| Compound | Symmetry | Case | measured | Method | Result |
|---|---|---|---|---|---|
| ordered TaAs<sub>0.5</sub>P<sub>0.5</sub> | - | (11-20) slab, about 10 Å thick | - | PBEsol | work function 4.3 eV |
| K<sub>3</sub>B<sub>2</sub>Nb<sub>3</sub>O<sub>12</sub> | P-62m | - | volume = 13.29 Å³/atom (diffraction) | PBEsol | volume 13 Å³/atom |